At the r2SCAN meta-GGA level, FeGa12Y4 (space group Im-3m) shows an E_form of -0.6 eV per atom. At the r2SCAN meta-GGA level, Cs3F6Tl (space group Fm-3m) shows an E_form of -2.6 eV per atom. At the r2SCAN meta-GGA level, CaZn (space group Fd-3m) shows a total magnetic moment per atom of 0.0 μB per atom. At the HSE06 hybrid DFT level, BiScZr (space group I4/mmm) shows a theoretical electronic band gap of 0.0 eV. According to r2SCAN meta-GGA, FePa (space group Cmcm) has an E_form of 0.0 eV per atom. At the r2SCAN+U level, Ag3CoF6 (space group P21/c) shows a theoretical direct gap Eg^dir of 1.15 eV. At the DFT (PBE) level, Heusler InNi2Zr (space group Fm-3m) shows a total magnetic moment per atom of 0.0 μB per atom. According to r2SCAN+rVV10, Na2Pb2Se3 (space group C2/c) has a density of 5.57 g/cm3 and a cohesive energy of the solid of 3.23 eV per atom. According to r2SCAN meta-GGA, FO2RbTi (space group Pmm2) has a total magnetic moment per atom of 0.0 μB per atom. According to r2SCAN meta-GGA, F13Ga2Rb3Zn2 (space group I4/mmm) (non-spin-polarized) has an E_form of -2.8 eV per atom. According to r2SCAN meta-GGA, GdAgAu (space group Pnma) has a G-modulus of 27 GPa and a modulus of elasticity of 75 GPa. According to r2SCAN meta-GGA, Pt8In2Si (space group P4/mmm) has a G-modulus of 69 GPa and a modulus of elasticity of 189 GPa. At the r2SCAN+rVV10 level, As2HgNa4 (space group I2_12_12_1) shows an average volume per atom of 23 Å3/atom. According to r2SCAN meta-GGA, Ag2AlBS4 (space group P222_1) has a density of 4.25 g/cm3, a decomposition energy ΔEd (compound minus competing phases) of 41 meV atom⁻¹ and a cohesive energy of the solid of 4.02 eV per atom. According to r2SCAN meta-GGA, AsCr2GeO8 (space group Imm2) has an average volume per atom of 9 Å3/atom. At the DFT-LDA level, F6Na2RbSc (space group R3c) shows an average volume per atom of 14 Å3/atom. According to r2SCAN+U, rhombohedral sodium niobate (space group R3c) has a theoretical direct gap Eg^dir of 3.32 eV. Measurements on NaNbO3 (Pbcm) find a smallest direct gap of 4.45 eV (295 K, spectroscopic ellipsometry). According to r2SCAN+rVV10, C2CdN2O2 (space group C2/m) has a total magnetic moment per atom of 0.0 μB per atom. According to r2SCAN+U+rVV10, MnO6SiTe (space group P312) has an E_form of -2.0 eV per atom. At the DFT (PBE) level, CoGe2Ta7 (space group Cmc2_1) shows a total magnetic moment per atom of 0.0 μB per atom. At the DFT (PBE) level, Sc2RuB6 (space group P6/mmm) shows a total magnetic moment per atom of 0.0 μB per atom. At the DFT (PBE) level, BiPt2Tb5 (space group I4/mcm) shows an average volume per atom of 27 Å3/atom. At the r2SCAN meta-GGA level, Ca2Fe2NSi2 (space group C2/m) shows a highest magnetic moment on any atom of 2.05 μB, a spontaneous magnetization of 0.00 T, an absolute value of the spin polarization at EF of 0.0 % and an energy by which FM order is favored over the best competing order of -194 meV per magnetic atom. At the r2SCAN+rVV10 level, ClInS4Sb2 (space group C2/m) shows a density of 4.45 g/cm3, a decomposition energy ΔEd (compound minus competing phases) of -9 meV atom⁻¹ and a cohesive energy of the solid of 3.35 eV per atom. At the r2SCAN meta-GGA level, BrEu2O2 (space group P-3m1) shows a density of 6.85 g/cm3, a decomposition energy ΔEd (compound minus competing phases) of -101 meV atom⁻¹, a cohesive energy of the solid of 5.33 eV per atom and a N(EF) of 1.73 per eV per atom. At the r2SCAN meta-GGA level, Cr2O6Re (space group P-31m) shows a density of 7.25 g/cm3, a cohesive energy of the solid of 5.59 eV per atom and a N(EF) of 0.23 per eV per atom. According to r2SCAN meta-GGA, B2Ir3U (space group P6/mmm) has an E_form of -0.6 eV per atom. According to r2SCAN+U, F6FePdRb2 (space group I4/mmm) has a total magnetic moment per atom of 0.2 μB per atom. At the r2SCAN meta-GGA level, MnV (space group Pm-3m) shows an E_form of -0.2 eV per atom. At the r2SCAN+rVV10 level, AlCs2S4Sc (space group C2) shows a density of 3.03 g/cm3, a decomposition energy ΔEd (compound minus competing phases) of 73 meV atom⁻¹ and a cohesive energy of the solid of 4.43 eV per atom. According to the RPA on the volume (on PBEsol's orbitals), GeLi4O5 (space group Pm) has a RPA equilibrium volume of 8.47 Å3/atom. According to r2SCAN meta-GGA, RhIrAl2 (space group Fm-3m) has a density of 10.88 g/cm3, a decomposition energy ΔEd (compound minus competing phases) of -3 meV atom⁻¹, a cohesive energy of the solid of 6.04 eV per atom and a N(EF) of 0.29 per eV per atom.